Compound	Symmetry	Case	Functional	Remark	Result	experiment
Hg2Cd2S3Se	No. 156	-	PBE	without LO-TO splitting	top zone-centre optical mode 266 cm-1	-
tantalum pentoxide	No. 59	-	LDA	-	cell volume per atom 13.5 Å³ per atom	Ta2O5 (Pmmm): volume 12.73 Å³/atom (diffraction)
Pt2Mo-type VNi2	Immm	-	MEAM (force field)	doubtful: it relaxed to a cell whose proportions differ from the given one's by over 8%	cell volume per atom 12.1 Å³ per atom	volume 11.57 Å³/atom (diffraction)
ScTaB4	No. 47	-	optB88-vdW	doubtful: it includes the strain energy of another functional's geometry	formation energy per atom -0.94 eV/atom	-
L12 TiNi3	Pm-3m	-	SevenNet-0 (machine-learned potential)	-	softest optical mode frequency at q = 0 (negative if unstable) 165.9 cm-1	-
Ge3Si7	Cm	-	PBE	-	electron effective mass 0.26 mₑ	-
Ag	Fm-3m	-	optB86b-vdW	-	incompressibility 107 GPa	bulk modulus 103.8 GPa (300 K, adiabatic)
PdCuAl2	P-3m1	-	PBEsol	-	lattice parameter a 3.736 Å; c-axis length 5.202 Å; ρ 5.915 g/cm³; avg. NN distance rNN 2.507 Å	-
NbAs	I41md	-	SCAN	-	cell volume per atom 17.5 Å³ per atom	volume 17.39 Å³/atom (diffraction)
CuAu-ordered Al0.5Ga0.5N	-	-	PBEsol	-	harmonic mean of the directional hole effective masses 0.489 mₑ	-
V2S5	Cmmm	-	PBEsol	doubtful: it includes the strain energy of another functional's geometry	energy relative to the I4/mmm phase -94.62 meV/atom	-
Mn3Fe3Pb2	No. 187	-	r2SCAN	-	total magnetic moment per atom 2.04 μB/atom	-
Na2TiWO6	No. 123	-	PBEsol	-	formation energy per atom -2.44 eV/atom	-
ordered GaP0.6As0.4	No. 160	-	PBEsol	doubtful: it includes the strain energy of another functional's geometry	formation energy per atom -0.35 eV/atom	-
2H-aluminum phosphide	-	-	PBE	-	softest optical mode frequency at q = 0 (negative if unstable) 103.4 cm-1	-
rock-salt titanium nitride	-	-	PW91	without LO-TO splitting	top zone-centre optical mode 506 cm-1	-
NiAs-type SnCu	-	-	MACE-MPA-0 (machine-learned potential)	-	softest optical mode frequency at q = 0 (negative if unstable) 93.48 cm-1	-
corderoite (Hg3S2Cl2)	No. 199	-	r2SCAN	-	softest optical mode frequency at q = 0 (negative if unstable) 26.13 cm-1	-
NiAgSi4	P4/mmm	-	PBEsol	without LO-TO splitting	top zone-centre optical mode 343 cm-1	-
HfSi3O8	P2	-0.75% biaxial strain in the (001) plane	PBE	-	cell volume per atom 8.8 Å³ per atom	-
ordered CuS0.5Se0.5	No. 156	biaxially strained by +1.5% in the (0001) plane	vdW-DF2	-	density of states within about 0.4 eV of the Fermi energy 0.320 states/eV per atom	-
cubic germanium monosulfide	No. 225	-	r2SCAN+rVV10	-	energy relative to the Pnma phase 93.19 meV/atom	-
V2Al	P42/mnm	-3.6% biaxial strain in the (001) plane	r2SCAN	-	density of states within about 0.4 eV of the Fermi energy 0.814 states/eV per atom; total energy per atom referenced to zero strain 37.82 meV/atom; average in-plane normal stress (+ tensile, − compressive) -13.03 GPa	-
trigonal potassium hexafluorogermanate	-	-1% uniaxial deformation along [0001]	r2SCAN	-	computed electronic band gap 7.05 eV	-
MnCl2	C2/m	+2.4% biaxial strain in the (001) plane	PBEsol	-	total magnetic moment per atom 0.00 μB/atom	-
TlI	Cmcm	-	rev-vdW-DF2	-	cell volume per atom 39.0 Å³ per atom	volume 38.86 Å³/atom (diffraction)
NbTa5	No. 65	-	PBEsol	-	computed electronic band gap 0.00 eV	-
ordered CdSe0.5Te0.5	No. 156	-	PBE+rVV10L	-	cell volume per atom 32.3 Å³ per atom	-
GeBiSbSe4	No. 160	-	rVV10	-	ρ 6.136 g/cm³; avg. NN distance rNN 2.855 Å; lattice parameter a 4.129 Å; c-axis length 39.54 Å; mean first-shell distance at the Se site 2.981 Å	-
PdCo3	No. 65	-	RPBE	-	cell volume per atom 12.5 Å³ per atom	-
Nb7Fe6	R-3m	-	PBEsol	-	ρ 8.944 g/cm³; avg. NN distance rNN 2.528 Å; lattice parameter a 4.909 Å; c-axis length 26.30 Å; mean first-shell distance at the Nb site 2.828 Å	-
Ag3In3PbSb	No. 6	-	PBE	-	cell volume per atom 25.4 Å³ per atom	-